DFT results

At the MS2 level, monoclinic CuF2 shows a calculated E_g (direct) of 1.87 eV.

At the mTASK level, SrCrO4 in P21/c (on the r2SCAN structure) shows a calculated E_g (direct) of 3.58 eV.

According to evGW0, Bi2Cs3Br9 in P-3m1 (geometry from r2SCAN plus rVV10 nonlocal correlation) has a calculated E_g (direct) of 4.31 eV. Measurements on it find a band gap of 2.54 eV (undoped).

At the PBE0 level, EuKSiS4 in P21 shows a calculated E_g (direct) of 1.89 eV. In experiments on it, the band gap is 1.72 eV.

According to QSGW, Bi12TiO20 in I23 (on the r2SCAN structure) has a calculated E_g (direct) of 5.06 eV.

According to HSE06, B6P in R-3m (r2SCAN-optimized structure) has a calculated E_g (direct) of 3.48 eV.

According to r²SCAN+rVV10, natisite-type TiLi2GeO5 has a calculated E_g (direct) of 4.36 eV.

According to revPBE, tetragonal BaC2 has a calculated E_g (direct) of 2.47 eV.

At the r²SCAN with spin-orbit coupling level, RbYTe2O6 in Pnma (r2SCAN-optimized structure) shows a calculated E_g (direct) of 3.49 eV.

At the HISS level, Ba2BiInS5 in Cmc21 (on the r2SCAN+rVV10 structure) shows a calculated E_g (direct) of 3.14 eV.

At the LDA level, Pb3Bi(PO4)3 in Cc shows a calculated E_g (direct) of 3.80 eV.

According to r²SCAN+D4, orthorhombic GeSe has a calculated E_g (direct) of 1.08 eV. In experiments on it, the smallest direct gap is 1.21 eV (orthorhombic layered, 300 K, photoreflectance).

At the CAM-B3LYP level, CoBr2 in P-3m1 (geometry from r2SCAN+U with rVV10 dispersion) shows a calculated E_g (direct) of 6.45 eV. In the lab, CoBr2 (P-3m1) shows a band gap of 3.0 eV (film, 1 layer, scanning tunnelling spectroscopy).

According to GLLB-SC, Tl3AsSe3 in R3m (on the r2SCAN+rVV10 structure) has a calculated E_g (direct) of 1.35 eV. Measurements on it find a band gap of 1.3 eV.

At the PBE0 level, dolerophanite (Cu2O5S) shows a calculated E_g (direct) of 4.28 eV.

At the HSE06 level, Ga2EuSe4 in Fddd shows a calculated E_g (direct) of 2.29 eV.

According to HSE06, InCl3 in C2/m has a calculated E_g (direct) of 5.20 eV.

At the B3LYP level, SnGaKSe4 in I222 shows a calculated E_g (direct) of 3.10 eV. In experiments on SnGaKSe4 (γ, cubic, Pa-3), the band gap is 2.1 eV.

At the r²SCAN level, KI in Fm-3m shows a calculated E_g (direct) of 4.57 eV. In the lab, it shows a band gap of 6.0 eV (rocksalt).

According to revTPSS, Cu2BaGeS4 in P3121 has a calculated E_g (direct) of 1.15 eV. Measurements on Cu2BaGeS4 (P3121) find a band gap of 2.47 eV (powder).

At the G₀W₀@r²SCAN level, Rb3Sb2Br9 in P-3m1 (geometry from r2SCAN plus rVV10 nonlocal correlation) shows a calculated E_g (direct) of 3.13 eV. When it is measured, the optical gap is 2.48 eV (at an unstated temperature).

At the HSE06 level, hexagonal Na3Sb in P63/mmc (on the r2SCAN+rVV10 structure) shows a calculated E_g (direct) of 1.04 eV. In experiments on Na3Sb (P63/mmc), the band gap is 1.1 eV (α).

At the HSE06 level, V3LiO8 in P21/m shows a calculated E_g (direct) of 3.42 eV.

At the LAK level, Sn3NaK3Se8 in P4/nbm (geometry from r2SCAN plus rVV10 nonlocal correlation) shows a calculated E_g (direct) of 2.11 eV.

According to HSE06, corrected for spin-orbit coupling, BiTeI in P3m1 has a calculated E_g (direct) of 0.73 eV. In experiments on BiTeI (P-3m1), the band gap is 0.38 eV.

According to mBJ, ilmenite TiFeO3 in R-3 (r2SCAN+U relaxed structure) has a calculated E_g (direct) of 1.68 eV.

At the r²SCAN+rVV10 level, PbCsI2Br in Pnma shows a calculated E_g (direct) of 2.13 eV.

At the r²SCAN+rVV10 level, B1 LuN shows a calculated E_g (direct) of 0.82 eV. Measurements on it find a smallest direct gap of 1.6 eV (optical interband edge).

At the LAK level, PdK2Se10 in Pbam (geometry from r2SCAN plus rVV10 nonlocal correlation) shows a calculated E_g (direct) of 1.18 eV.

At the r²SCANh level, Sr4V2O4(Se2O5)(SeO3)4 in Fdd2 (on the r2SCAN structure) shows a calculated E_g (direct) of 3.83 eV. In the lab, it shows a band gap of 2.66 eV (powder, UV-vis diffuse reflectance).

At the revPBE level, BaPdI4O12 in P1 (remark: it relaxed far from the starting structure) shows a calculated E_g (direct) of 1.88 eV. Experimentally, BaPdI4O12 (P1) has a band gap of 1.97 eV (UV-vis diffuse reflectance).

At the revPBE+D3 level, SbF3 in Ama2 shows a calculated E_g (direct) of 4.89 eV.